{"formula": "Tm₄Nb₂O₁₁", "sg": "#2", "xc": "PBE", "remark": "4f levels left out", "calculated energy gap [eV]": 3.0}
{"formula": "SrAl4Te7", "sg": "Pmn21", "xc": "DD-r2SCANH with spin-orbit coupling", "calculated energy gap [eV]": 2.7}
{"formula": "Li5GeAs3", "sg": "Imm2", "xc": "HSE06", "calculated energy gap [eV]": 0.4}
{"formula": "KLu₂AuO₄", "sg": "#164", "xc": "HSE06", "calculated energy gap [eV]": 3.7}
{"formula": "Sr₂NiTeO₆", "sg": "#87", "observed": "Sr2NiTeO6 (C2/m): band gap = 3.97 eV (powder, diffuse reflectance)", "xc": "HSE06", "calculated energy gap [eV]": 3.7}
{"formula": "HgZr₅Se₄", "sg": "#160", "xc": "r2SCAN", "calculated energy gap [eV]": 0.0}
{"formula": "Mg2OsN4", "sg": "I-42d", "xc": "HSE06", "calculated energy gap [eV]": 1.8}
{"formula": "Ni₂O(OH)₃", "sg": "#12", "xc": "r2SCAN", "calculated energy gap [eV]": 0.4}
{"formula": "NaAlSiO₄", "sg": "#82", "xc": "r2SCAN", "calculated energy gap [eV]": 5.7}
{"formula": "Cu₆NbVSe₈", "sg": "#111", "xc": "HSE06", "calculated energy gap [eV]": 1.8}
{"formula": "MgH(BH4)", "sg": "P21", "xc": "HSE06", "calculated energy gap [eV]": 5.2}
{"formula": "Cs2Zr(BO3)2", "sg": "R-3m", "xc": "r2SCAN+rVV10", "calculated energy gap [eV]": 4.0}